According to DFT-LDA, O2Ti in P3121 has a volume of 19.3 A^3/atom. Experiment gives O2Ti (P42/mnm) a volume of 10.41 Å³/atom (diffraction). According to MACE-MPA-0 (machine-learned potential), GaN3Sc2 in P-3m1 (biaxially strained by -2.25% in the (0001) plane) has a volume of 10.5 A^3/atom. According to GFN1-xTB (tight binding), Ge2C3 in R3m (-2% biaxial strain in the (0001) plane) has a volume of 11.1 A^3/atom. According to EAM (force field), CoFe6Pt in P4/mmm (biaxially strained by +3% in the (110) plane) has a volume of 11.7 A^3/atom. According to PET-OMat-S (machine-learned potential), GeIrLa in I41md has a volume of 23.1 A^3/atom. At the r2SCAN+SOC level, B3 AlSb (biaxially strained by +3% in the (111) plane) shows a volume of 30.9 A^3/atom. As measured, unstrained AlSb (F-43m) has a volume of 28.86 Å³/atom (diffraction). At the PET-MAD-S 1.6 (machine-learned potential) level, Sn7Si in P3m1 shows a volume of 33.4 A^3/atom. At the GGA-PBEsol level, Pb6SSe2Te3 in C2/m shows a volume of 30.3 A^3/atom.